With AM05, we obtain for UCuP2 (I4/mmm) (+3% biaxial strain in the (001) plane) a magnetic moment of 0.36 μB/atom. Experimentally, unstrained UCuP2 (I4/mmm) has a saturation moment per atom of 0.245 μB (single crystal, magnetisation).
Calculations on trigonal Ru<sub>4</sub>IrCo (P3m1) (-2.4% [11-20] uniaxial strain) with r2SCAN yield a magnetic moment of 0.30 μB/atom.
With r2SCAN, we obtain for CrBiTe₂ (R3̄m, rhombohedral) (at a pressure of 3 GPa) a magnetic moment of 0.00 μB/atom.
With r2SCAN, we obtain for monoclinic MnGe<sub>7</sub>SeTe<sub>7</sub> (Cm) a magnetic moment of 0.31 μB/atom.
With r2SCAN, we obtain for monoclinic Co<sub>3</sub>Ni<sub>8</sub> (C2/m) a magnetic moment of 1.01 μB/atom.
Calculations on Fe4Ni (I4/m) with OFR2 yield a magnetic moment of 2.22 μB/atom. Experimentally, Fe0.8Ni0.2 (alloy) has a saturation moment per atom of 2.22 μB.
With PBEsol, we obtain for rhombohedral Ti<sub>5</sub>VAlC<sub>3</sub> (R3m) (+0.5% [0001] uniaxial strain) a magnetic moment of 0.03 μB/atom.
With PBEsol, we obtain for tetragonal LaMnSiN (P4/nmm) (-1.2% [001] uniaxial strain) a magnetic moment of 0.31 μB/atom.
Calculations on orthorhombic Ti<sub>2</sub>NbCo<sub>3</sub> (Amm2) with PBEsol yield a magnetic moment of 0.45 μB/atom.
With LAK, we obtain for MgVO3 (Cmcm) a magnetic moment of 0.20 μB/atom.
With PBEsol, we obtain for rhombohedral TaNi<sub>4</sub> (R-3m) a magnetic moment of 0.30 μB/atom.
With revTPSS, we obtain for orthorhombic MnSeO<sub>4</sub> (Cmcm) (biaxially strained by -0.75% in the (001) plane) a magnetic moment of 0.83 μB/atom.
With PBEsol+SOC, we obtain for tetragonal ZrTiCoSi<sub>2</sub> (I-4m2) a magnetic moment of 0.22 μB/atom.
Calculations on tetragonal NbCoSe<sub>2</sub> (P-4m2) with rVV10 yield a magnetic moment of 0.10 μB/atom.
Calculations on monoclinic Co<sub>2</sub>Pt<sub>2</sub>NiAl (C2/m) (+1.5% [001] uniaxial strain) with PBEsol yield a magnetic moment of 0.62 μB/atom.
Calculations on trigonal Mo<sub>3</sub>VSe<sub>3</sub>Te<sub>5</sub> (P3m1) with rev-vdW-DF2 yield a magnetic moment of 0.07 μB/atom.